Simulation summary

1. ordered Mg₀.₅Cd₀.₅SnP₂ in I4̄, biaxially strained by +3% in the (001) plane, cell otherwise fixed: DFT (PBEsol) theoretical energy gap 0.53 eV
2. Al₂CaSi₂ in P3̄m1, +2% equibiaxial strain in (0001): SevenNet-0 (machine-learned potential) lowest optical phonon frequency at Γ (imaginary shown as negative) 82.19 cm^-1
3. AuPdSn₈ in C222: PET-OMat-S (machine-learned potential) volume 25.7 Å³/atom
4. MoTe₂ (molybdenum(IV) telluride), 2D slab, biaxially strained in plane by -1%: DFT (PBEsol) average nearest-neighbor distance 2.695 angstrom, geometric thickness (center to center of the outermost atoms) 3.632 angstrom, shortest bond length from Te to its first coordination sphere 2.695 angstrom, largest Te–ligand distance in the first coordination shell 2.695 angstrom
5. Cl₄CoLi₂ in Cmmm, under uniaxial strain of +1.5% in the [010] direction: DFT (PBEsol) maximum site-projected spin moment 2.464 Bohr magnetons, energy relative to the unstrained structure -0.869 meV atom⁻¹, uniaxial stress (tension positive) -0.065 GPa; vs measured: unstrained Cl4CoLi2 (Cmmm): ordered moment = 2.1 μB (for Co, 1.5 K, zero-field neutron powder diffraction)
6. ordered W₀.₅Mo₀.₅Se₂, 2D slab, biaxially strained in plane by +3%: rSCAN theoretical energy gap 1.17 eV
7. BaSrZr2O6 in P4/mmm, P4/mmm order with 67% unlike pairs: DFT (PBEsol) theoretical energy gap 3.23 eV
8. α-CsSnI3 in Pm-3m, +2.4% uniaxial strain along [111], other dimensions held: MACE-MPA-0 (machine-learned potential) energy relative to the unstrained structure 1.894 meV atom⁻¹, uniaxial stress (tension positive) 0.504 GPa